Task: estimate the DD-r2SCANH with spin-orbit coupling result for Ge2MgO7Sr2 melilite.
Answer: energy by which the lowest direct gap exceeds the band gap with the DD-r2SCANH functional 0.07 eV

Q: What does r2SCAN+rVV10 give for tetragonal ordered Cd0.75Zn0.25Se(110) surface (I-42m)?
A: The γ_surf is 0.49 J/m^2.

Task: estimate the r²SCAN result for triclinic Bi2Nb3O14Sr3 (P-1).
Answer: formation energy per atom -2.60 eV atom⁻¹

Task: estimate the r2SCAN+rVV10 result for Cd3Te2S (Imm2).
Answer: cell volume per atom 31.1 Å³/atom

Task: estimate the PBEsol result for monoclinic CoFeSn2 (P2/m).
Answer: shear modulus 61 GPa and E 159 GPa

Task: estimate the r2SCAN+rVV10 result for Ba5Ta4O15 (P-3m1).
Answer: shear modulus 72 GPa and E 183 GPa

Task: estimate the r²SCAN result for monoclinic CeO5Te(110) surface (C2/c).
Answer: γ_surf 0.98 J/m^2

Task: estimate the r²SCAN result for the (011) surface of Rh2ZrSi (Pnma).
Answer: electron work function 3.40 eV

Task: estimate the HSE06 with spin-orbit coupling, on the junction's k-mesh result for triclinic K2O2Sn (P-1).
Answer: calculated bandgap of the junction crystal including SOC 2.22 eV

Q: What does HSE06 give for trigonal Ba4Nb2O9 (P321)?
A: The formation energy per atom is -3.00 eV atom⁻¹.

Q: What does r2SCANh give for tetragonal Ag2BeSiTe4 (I-4)?
A: The high-frequency dielectric constant is 8.24, the lowest Γ-point optical vibrational wavenumber is 33 1/cm and the highest optical phonon frequency for q → 0 including the nonanalytic term is 444 1/cm.

Q: What does G₀W₀@r2SCAN give for hexagonal Co2Ga3Y (P6/mmm) (start: r²SCAN)?
A: The hot-electron lifetime at 2 eV (G0W0) is 5.3 fs, the single-shot GW inelastic MFP of excited electrons at 2 eV is 1.64 nm, the G0W0 quasiparticle lifetime of holes 2 eV below the Fermi level is 3.0 fs, the hole λ_inel (2 eV, G₀W₀) is 0.2 nm and the single-shot GW inelastic MFP of excited electrons at 5 eV is 0.6 nm.

Q: What does r²SCAN give for antifluorite Li2Te?
A: The formation energy per atom is -1.20 eV atom⁻¹.
Experiment gives it a formation enthalpy of -85 kcal/mol (298 K).

Task: estimate the HSE06+D3 result for orthorhombic AlNd3O6 (Cmc21) (remark: 4f levels left out).
Answer: calculated direct gap Eg^dir 5.85 eV

Task: estimate the PBEsol result for cubic AlC4Zr3 (Pm-3m).
Answer: ωln 31.0 meV, intrinsic London penetration depth 52 nm, coherence length ξ of the defect-free superconductor 622 nm and λep⟨(ħω)²⟩ 694 meV²

Q: What does HSE06+D3 give for monoclinic AsC2F13S (P21/c)?
A: The magnetization M is 0.00 μB/atom.

Task: estimate the r²SCAN result for monoclinic O6RuScSr2 (C2/m).
Answer: maximum on-site magnetic moment 1.54 μ_B, magnetic polarization J 0.00 T and energetic preference for ferromagnetism over the lowest-lying alternative ordering -63 meV per magnetic atom
When O6RuScSr2 (P21/c) is measured, the ordered moment is 1.97 μB (for Ru, 3 K, neutron powder diffraction).

Task: estimate the r²SCAN result for Y4AsSe3 (I4/mmm).
Answer: formation energy per atom -2.00 eV atom⁻¹

Task: estimate the r²SCAN result for tetragonal B2Co2Y (I4/mmm).
Answer: formation energy per atom -0.53 eV atom⁻¹

Q: What does Boltzmann transport in two models of scattering (r2SCAN's bands fitted to HSE06's, with spin-orbit coupling) give for rhombohedral ordered Bi2Te1.5S1.5 (R3m) (temperature: 600, bands: hse06, doping: 20)?
A: The dual-sign Seebeck coefficient at 600 K is 0.0 μV K⁻¹.

Q: What does r²SCAN give for monoclinic Co2La4Mg3 (P2/m)?
A: The density is 5.02 g/cm³, the ΔE vs. competing phases is 55 meV per atom, the cohesion energy is 3.42 eV atom⁻¹ and the N(EF) is 0.82 per eV per atom.

Task: estimate the r2SCANh result for orthorhombic GaO3Pr (remark: without LO-TO splitting).
Answer: ω_max(Γ) 719 1/cm

Task: estimate the r²SCAN result for orthorhombic CoNbV (Amm2).
Answer: cell volume per atom 13.9 Å³/atom

Task: estimate the PBE0, of the electrons alone, at long wavelengths result for scheelite-type F4LiLu.
Answer: n_max − n_min 0.026 and refr. index 1.481
Experimentally, it has a refractive index of 1.46 (single crystal, at 1000 nm, in the basal plane).

Task: estimate the r2SCAN+rVV10 result for cubic NaPrTe2 (Fd-3m).
Answer: B0 33 GPa

Task: estimate the time-dependent r2SCAN result for GaV4S8 (F-43m).
Answer: main EELS peak energy (TDDFT) 22.4 eV

Task: estimate the r²SCAN result for Na5Ca2 (R-3m).
Answer: shear modulus 5 GPa and E 12 GPa

Q: What does Boltzmann equation in r2SCAN+U give for tetragonal F6MgNi2 (P42/mnm) (temperature: 300)?
A: The mode-averaged phonon linewidth normalized by frequency at room temperature in r2SCAN with a Hubbard U correction is 1.3 % and the relative contribution of phonon coherences to the lattice thermal conductivity at room temperature (BTE, r2SCAN+U) is 3.61 %.

Q: What does r²SCAN give for arsenopyrite-type RuSbTe (P21/c)?
A: The shear modulus is 81 GPa and the E is 197 GPa.

Q: What does r2SCAN+U give for rhombohedral B2CrInO6 (R-3)?
A: The density is 4.94 g/cm³ and the ΔE vs. competing phases is -1 meV per atom.

Task: estimate the HSE06 result for tetragonal CdGeIn2P4 (I-42m).
Answer: electron Fermi-surface complexity factor calculated with the HSE06 hybrid functional 0.9, minimum eigenvalue of the electron effective mass tensor at the HSE06 level 0.11 m₀, HSE06 electron effective mass along the heaviest direction 0.11 m₀, minimum same-k energy spacing from the lowest conduction band to the next near the conduction band minimum in HSE06 0.56 eV, assured Nv*K* for electrons (HSE06) 0.9 and assured electron DOS mass mde calculated with the HSE06 hybrid functional 0.10 m₀

Task: estimate the r²SCAN result for the (01-13) surface of Zr4N (P-3m1).
Answer: γ_surf 1.78 J/m^2